Calculated properties

Al7Ge13Si4Te8 (No. 156), (0001) face by optB86b-vdW => specific surface energy 0.1 J/m2
Pt2Br3F5 (No. 13), (010) face by r²SCAN+rVV10 => semi-local DFT ionization potential (IP) 8.03 eV, electron affinity χ from a semilocal functional 6.76 eV
nickel monoboride (No. 194) by GGA-PBEsol => average volume per atom 8 Å³ per atom [experimental value: NiB (Cmcm): volume 8.02 Å³/atom (diffraction)]
Li2Ga2Ge2Si10Se2S (No. 164) by r²SCAN+rVV10 => ρ 3.25 g/cm^3, signed distance to the hull of all other phases (positive above) 30 meV/atom, cohesive energy 4.25 eV/atom
Mo3ZnSi5 (No. 154) by r²SCAN => net magnetic moment μ 0.0 Bohr magnetons per atom
CaBe2As2 (No. 62), (201) face by r²SCAN+rVV10 => specific surface energy 0.9 J/m2
Nb2TcB2 (No. 127) by r²SCAN => net magnetic moment μ 0.0 Bohr magnetons per atom
Nb4O9(O2) (P1) by r²SCAN => average volume per atom 12 Å³ per atom
Cu2NiAlS4 (No. 111) by r²SCAN => bulk modulus 85 GPa
Zr6AuSn2 (P-62m), pair: Au Sn by PET-MAD, in a cluster expansion on structures that the potential relaxed and DFT didn't => order–disorder T_c (MLIP cluster expansion) 2160 K, antisite fraction at 1000 K from an MLIP-based cluster expansion 2.5 %, E_ord (MLIP-CE) 41 meV/atom
BiScO4 (No. 109) by HSE => calculated band-gap energy 1.4 eV
Cs8Zn11GeS16 (No. 1), Li_{Zn} by r²SCAN, against HSE06's band edges => E_A − E_V 1.05 eV, distance of the deepest charge transition level from the closer band edge 1.05 eV
Pr2CuTaO6 (No. 14) by r²SCAN (remark: 4f moments left out) => net magnetic moment μ 0.0 Bohr magnetons per atom
MgZr2O5 (No. 63) by r²SCAN+U, scaled to measurement => r²SCAN+U emission energy E_em of Mn²⁺ 1.88 eV
YRh5 (P6/mmm), (20-21) surface by r²SCAN => work function Φ 4.3 eV
In2TeS2 (No. 109), carriers: electrons by full matrix elements in PBEsol, on HSE06's bands => mobility of electrons from a full-matrix-element calculation 210 cm²/Vs
Mn8CoPt7 (No. 139) by r²SCAN => largest local moment 4.01 μ_B, magnetisation μ_0M 0.04 T, magnitude of the spin polarization at the Fermi level 78 %, min(E_non-FM) − E_FM -74.9 meV per magnetic atom
NaBaHfTaO6 (No. 216) by HSE => average volume per atom 13 Å³ per atom
PdGa2S4 (No. 13), (100) face by r²SCAN => specific surface energy 0.0 J/m2
MgZnBe2O4 (No. 7) by r²SCAN => average volume per atom 9 Å³ per atom
nickel tantalate (No. 60), neutral V_{O}, O-rich by r²SCAN+U => E_f 6.4 eV
SnOF2 (No. 62) by r²SCAN => clamped-ion permittivity ε_∞ computed with the r2SCAN functional 2.73
Co3Ir (No. 12) by r²SCAN => average volume per atom 12 Å³ per atom
W3Ir2Pt3 (No. 38) by r²SCAN => elastic shear modulus 160 GPa, Young's modulus E 413 GPa
Hf4Cu7ZnSi8 (P-42m), interstitial H by r²SCAN => binding energy of a single interstitial H atom -1.36 eV, ΔV_rel(H_i) 5.1 Å³, total magnetic moment of the cell with one extra H atom relative to the pristine cell 0.00 μ_B
Ca6Ag2SnTe3 (No. 12) by r²SCAN+rVV10 => bulk modulus 34 GPa
alpha-yttrium dicarbide by r²SCAN+rVV10 => net magnetic moment μ 0.0 Bohr magnetons per atom
K24Mo11O45 (P1) by r²SCAN => net magnetic moment μ 0.0 Bohr magnetons per atom
Zn20Al19Sb3As20S18 (No. 8), (010) face by r²SCAN => ionization potential (IP) 5.5 eV
CsTb3Ni2Cu6Si6As2 (P-4m2) by r²SCAN => bulk modulus 78 GPa
MnAl7Nb7WO32 (Pm) by r²SCAN0 (remark: the magnetic order is undecided) => largest local moment 4.07 μ_B, magnetisation μ_0M 0.10 T
Y2BiSb (No. 166) by r²SCAN => average volume per atom 31 Å³ per atom